Computed values

1. Ti3NbC2N2 (space group R3m): PBEsol (remark: without LO-TO splitting) maximum zone-center phonon frequency (no LO-TO splitting) 692 1/cm
2. Hf₂MnB₂ (space group P4/mbm): PBEsol (remark: without LO-TO splitting) maximum zone-center phonon frequency (no LO-TO splitting) 692 1/cm
3. Ca₃Hf₂TaN₆ (space group C2/m): PET-OMat-S (machine-learned potential) (remark: without LO-TO splitting) maximum zone-center phonon frequency (no LO-TO splitting) 600 1/cm
4. Ru₄CoAl₅ (space group P4/mmm): MACE-MPA-0 (machine-learned potential) (remark: without LO-TO splitting) maximum zone-center phonon frequency (no LO-TO splitting) 331 1/cm
5. Ti2TaMo3 (space group P3m1): PBEsol (remark: without LO-TO splitting) maximum zone-center phonon frequency (no LO-TO splitting) 279 1/cm
6. TaRh₄Al₅ (space group P4/mmm): PBEsol (remark: without LO-TO splitting) maximum zone-center phonon frequency (no LO-TO splitting) 406 1/cm
7. MoPt₄ (space group I4/m): PET-OMat-S (machine-learned potential) (remark: without LO-TO splitting) maximum zone-center phonon frequency (no LO-TO splitting) 166 1/cm
8. La₂YNi (space group Pnma): PBEsol (remark: without LO-TO splitting) maximum zone-center phonon frequency (no LO-TO splitting) 152 1/cm
9. La₃Ni₂N₃P₂ (space group I4/mmm): PBEsol (remark: without LO-TO splitting) maximum zone-center phonon frequency (no LO-TO splitting) 795 1/cm
10. FeCo₆Ni₅ (space group Immm): PET-OMat-S (machine-learned potential) (remark: without LO-TO splitting) maximum zone-center phonon frequency (no LO-TO splitting) 260 1/cm
11. ZrTa2Si2 (space group P4/mbm): PBEsol (remark: without LO-TO splitting) maximum zone-center phonon frequency (no LO-TO splitting) 459 1/cm
12. Cs₃Au₂Br (space group P4/mmm): PET-OMat-S (machine-learned potential) (remark: without LO-TO splitting) maximum zone-center phonon frequency (no LO-TO splitting) 82 1/cm
13. magnesium titanate (space group P-1): rigid-ion Morse (force field) (remark: without LO-TO splitting) maximum zone-center phonon frequency (no LO-TO splitting) 854 1/cm; vs expt.: MgTiO3 (R-3): highest zone-centre phonon 714 cm⁻¹ (powder, 293 K, Raman spectroscopy)
14. Sc₃Au₂Ga₄ (space group C2/m): PET-MAD-S 1.6 (machine-learned potential) (remark: without LO-TO splitting) maximum zone-center phonon frequency (no LO-TO splitting) 237 1/cm
15. SrCuGa2Al (space group I-4m2): MACE-MPA-0 (machine-learned potential) (remark: without LO-TO splitting) maximum zone-center phonon frequency (no LO-TO splitting) 249 1/cm
16. CdSn₅Se₆ (space group C2/m): PBEsol (remark: without LO-TO splitting) maximum zone-center phonon frequency (no LO-TO splitting) 143 1/cm
17. TiPdGe (space group P63mc): PBEsol (remark: without LO-TO splitting) maximum zone-center phonon frequency (no LO-TO splitting) 258 1/cm
18. Y₂PbTe₄ (space group C2/m): PBEsol (remark: without LO-TO splitting) maximum zone-center phonon frequency (no LO-TO splitting) 179 1/cm
19. Ir₃Co₂ (space group R-3m): PET-OMat-S (machine-learned potential) (remark: without LO-TO splitting) maximum zone-center phonon frequency (no LO-TO splitting) 257 1/cm
20. SnPtS₂Se₂ (space group Cm): rVV10 (remark: without LO-TO splitting) maximum zone-center phonon frequency (no LO-TO splitting) 288 1/cm
21. MgZr₃Co₂ (space group P4/mmm): PBEsol (remark: without LO-TO splitting) maximum zone-center phonon frequency (no LO-TO splitting) 225 1/cm
22. AgSbSe (space group Pnma): PET-OMAD-S+D3(BJ) (machine-learned potential) (remark: without LO-TO splitting) maximum zone-center phonon frequency (no LO-TO splitting) 230 1/cm
23. BaSr2Zn4 (space group Immm): PBEsol (remark: without LO-TO splitting) maximum zone-center phonon frequency (no LO-TO splitting) 150 1/cm
24. Fe2Pt4Ni3 (space group C2/m): EAM (force field) (remark: without LO-TO splitting) maximum zone-center phonon frequency (no LO-TO splitting) 248 1/cm
25. W₃Mo₂S₁₀ (space group Cm): rVV10 (remark: without LO-TO splitting) maximum zone-center phonon frequency (no LO-TO splitting) 428 1/cm
26. Ba₃Ga₂Si₄ (space group C2/m): PBEsol (remark: without LO-TO splitting) maximum zone-center phonon frequency (no LO-TO splitting) 409 1/cm
27. LiTaO2 (space group P63/mmc): PBEsol (remark: without LO-TO splitting) maximum zone-center phonon frequency (no LO-TO splitting) 680 1/cm
28. Cu4As (space group I4/m): PBEsol (remark: without LO-TO splitting) maximum zone-center phonon frequency (no LO-TO splitting) 209 1/cm
29. Nb₂RuAl₃ (space group P6₃/mmc): PBEsol (remark: without LO-TO splitting) maximum zone-center phonon frequency (no LO-TO splitting) 525 1/cm
30. Ti₅MnPt₆ (space group Immm): SevenNet-0 (machine-learned potential) (remark: without LO-TO splitting) maximum zone-center phonon frequency (no LO-TO splitting) 215 1/cm
31. MgZrPtPd (space group F-43m): PBEsol (remark: without LO-TO splitting) maximum zone-center phonon frequency (no LO-TO splitting) 271 1/cm
32. Ge₂SnF₈ (space group C2/m): rVV10 (remark: without LO-TO splitting) maximum zone-center phonon frequency (no LO-TO splitting) 518 1/cm